AM05 predicts that a (001)-oriented B20 manganese monosilicide surface (film 6.7 angstroms in thickness) (remark: doubtful: it includes the strain energy of another functional's geometry) has a surface energy per unit area of 2.65 J m⁻². DFT (PBE) gives a Si atom occupying a P lattice site (Si$_{P}$) (next to 2 Nb and 4 Ta) in TaNbAsP (space group Cm) (doped with 25% silicon) a lattice parameter a of 12.04 angstrom, a b of 3.417 angstrom, a cell length c of 6.864 angstrom, a ⟨d⟩ from the doped site to its 6 NNs of 2.579 angstrom and an atomic volume change ΔΩ/Ω$_0$ of 0.768 %. vdW-DF-cx predicts that a Cl atom occupying a Se lattice site (Cl$_{Se}$) in CdZn$_3$S$_3$Se (space group Cm) (at a (001) biaxial strain of +1.6% (ordered structure's axes), site fraction 1/4) (remark: doubtful: it includes the strain energy of another functional's geometry) has a substitution energy E$_{sub}$ of 1.01 eV. WC gives Ga3AlAsSb3 (space group P3m1) an electronic DOS in a window of about ±0.4 eV centered on the Fermi energy of 0.058 states/eV per atom. DFT (PBE) gives a neutral Si vacancy (site 3 of 3) in HfZrCu2Si4 (space group P4mm) (32-atom cell) a mean outward displacement of first-shell atoms from the defect site of 0.030 angstrom and a largest displacement of a host atom of 0.046 angstrom. DFT-LDA predicts that PbZrTe$_3$ (space group R3m) has an electronic DOS in a window of about ±0.4 eV centered on the Fermi energy of 0.358 states/eV per atom. SevenNet-0+D3(BJ) (machine-learned potential) predicts that a (0001)-oriented trigonal tellurium surface (space group P3$_1$21) (film 4.0 angstroms in thickness) (remark: doubtful) has a surface energy per unit area of 0.30 J m⁻². DFT (r2SCAN) predicts that a Sn atom occupying a Sb lattice site (Sn$_{Sb}$) in breithauptite (nickel antimonide) (space group P6$_3$/mmc) (site fraction 1/16) has an electronic DOS in a window of about ±0.4 eV centered on the Fermi energy of 0.472 states/eV per atom. DFT (PBE) gives a (010)-oriented TiRuO$_4$ surface (space group Cmmm) (film 10.0 angstroms in thickness) a surface energy per unit area of 0.57 J m⁻². GFN1-xTB (tight binding) gives SiGe (space group P3m1) a calculated maximum bandgap in the neighbourhood of the Fermi energy of 0.213 eV and a calculated HOMO-LUMO energy gap ΔE$_{HL}$ of 0.213 eV. Experiment gives Si0.5Ge0.5 (alloy, amorphous) an optical gap of 1.43 eV (film, hydrogenated a-Si,Ge:H, about 50 at.% Ge, magnetron sputtered, Tauc plot). DFT (PBE) predicts that a neutral N vacancy (site 2 of 3) in HfTi3N4 (space group Pmmm) (32-atom cell) has an electronic DOS in a window of about ±0.4 eV centered on the Fermi energy of 0.396 states/eV per atom. DFT (PBE) predicts that the (11-20) surface of WSiC2 (space group R3m) (9.3 Å film) has an average nearest-neighbor distance of 1.908 angstrom, a vertical distance between the film's topmost and bottommost nuclei of 8.082 angstrom and a minimum distance between any two atoms of 1.811 angstrom. MACE-MPA-0 (machine-learned potential) predicts that a Sn atom occupying a Sc lattice site (Sn$_{Sc}$) in TlScS$_2$ (space group P6$_3$/mmc) (doped at 1 in 8, biaxially strained by +1% in the (0001) plane) has a substitution energy E$_{sub}$ of 4.03 eV. r²SCAN+D4 predicts that MgZnO$_2$ (space group P3m1) has a calculated maximum bandgap in the neighbourhood of the Fermi energy of 2.081 eV and a calculated HOMO-LUMO energy gap ΔE$_{HL}$ of 2.081 eV. Experimentally, Mg0.5Zn0.5O (alloy) has a band gap of 4.5 eV (film, metastable solid solution). DFT (PBE) gives GaAlN$_2$ (space group P3m1) (remark: doubtful: it includes the strain energy of another functional's geometry) a formation enthalpy of -0.84 eV atom⁻¹. DFT (PBE) gives a Li atom occupying a Zn lattice site (Li$_{Zn}$) in zinc indium sulfide (ZnIn$_2$S$_4$) (space group I4$_1$/amd) (site fraction 1/4) (remark: doubtful: the moment doesn't fit the electron count, so bands are partly filled on this k-mesh) a calculated maximum bandgap in the neighbourhood of the Fermi energy of 1.618 eV and a calculated HOMO-LUMO energy gap ΔE$_{HL}$ of 0.000 eV. Experimentally, undoped ZnIn2S4 (hexagonal, P63mc) has a band gap of 2.5 eV (powder, 300 K, UV-Vis diffuse reflectance). DFT (PBEsol) gives a neutral Mg-on-Li antisite in LiMg7 (space group P-6m2) (under +0.5% of biaxial strain in the (0001) plane, 48-atom cell, Li-rich) a ΔE$_f$ of 0.10 eV. PBE+D3(BJ) predicts that a Br atom occupying a Se lattice site (Br$_{Se}$) (site 3 of 4) in W$_3$MoSe$_4$Te$_4$ (space group P3m1) (site fraction 1/12) (remark: doubtful) has a total spin magnetic moment of the cell of 0.364 μ_B and a largest local magnetic moment (spin contribution) of 0.065 μ_B. DFT (r2SCAN) gives a (10$\bar{1}$0)-oriented HfNbC$_2$ surface (space group R$\bar{3}$m) (film 3.7 angstroms in thickness) an electronic DOS in a window of about ±0.2 eV centered on the Fermi energy of 0.279 states/eV per atom. PET-OMat-S (machine-learned potential) predicts that Nb$_2$VMoO$_6$ (space group R3) (remark: doubtful: it relaxed to a cell whose proportions differ from the given one's by over 8%) has a V$_3$MoO$_6$–Nb$_3$MoO$_6$ mixing energy (R3 endmembers as reference) of -4.697 meV per atom. DFT (PBE) predicts that a neutral Ge vacancy in GeSi2 (space group P-3m1) (under +1% of biaxial strain in the (0001) plane ({111} on the underlying cubic axes), 24-atom cell) has a calculated HOMO-LUMO energy gap ΔE$_{HL}$ of 0.000 eV. DFT (PBE) predicts that a (100)-oriented In$_2$GaAs$_3$ surface (space group I$\bar{4}$m2) (film 6.3 angstroms in thickness) has an electron affinity of 4.57 eV. DFT (PBEsol) gives BeZn2Te3 (space group Imm2) a calculated energy gap of 1.88 eV. HSE03 predicts that an In atom occupying a Mn lattice site (In$_{Mn}$) in wolframite-type manganese molybdate (space group P2/c) (site fraction 1/4) (remark: not the ground state; doubtful) has a calculated maximum bandgap in the neighbourhood of the Fermi energy of 0.655 eV, a calculated HOMO-LUMO energy gap ΔE$_{HL}$ of 0.342 eV, a total spin magnetic moment of the cell of 14 μ_B and a largest local magnetic moment (spin contribution) of 4.445 μ_B. DFT (PBE) gives a neutral N interstitial in Ti4GaAlC2 (space group P-6m2) (32-atom cell) a largest displacement of a host atom of 0.167 angstrom. r²SCAN+rVV10 gives In$_2$BrI (space group Amm2) a calculated direct gap E$_g$,dir of 1.431 eV. PET-OMat-S (machine-learned potential) predicts that a (11$\bar{2}$0)-oriented In$_4$AlP$_3$As$_2$ surface (space group R3m) (film 8.2 angstroms in thickness) has a surface energy per unit area of 0.50 J m⁻². DFT (r2SCAN) predicts that GaAl$_4$AsSb$_4$ (space group P1) has a lattice parameter a of 4.296 angstrom, a b of 6.062 angstrom, a cell length c of 11.36 angstrom, a ρ$_{calc}$ of 4.391 g/cm³, an average nearest-neighbor distance of 2.588 angstrom and a minimum distance between any two atoms of 2.478 angstrom. PET-MAD-S 1.6 (machine-learned potential) predicts that a (100)-oriented Ti$_3$CN$_2$ surface (space group C2/m) (film 9.0 angstroms in thickness) has a surface energy per unit area of 3.63 J m⁻². DFT (PBE) predicts that N substituting for O (site 3 of 4) in Ge3SiO8 (space group P2/m) (12.5% N) (remark: doubtful) has a largest local magnetic moment (spin contribution) of 0.583 μ_B. DFT-LDA predicts that the (110) surface of Hf2CN (space group P4/mmm) (9.1 Å film) (remark: doubtful: it includes the strain energy of another functional's geometry) has a surface energy per unit area of 1.92 J m⁻². DFT (PBE) predicts that a Ru atom occupying a Co lattice site (Ru$_{Co}$) in TiNbCo$_4$ (space group F$\bar{4}$3m) (site fraction 1/16) has a lattice parameter a of 6.725 angstrom, a ⟨d⟩ from the doped site to its 6 NNs of 2.428 angstrom and an atomic volume change ΔΩ/Ω$_0$ of 1.580 %.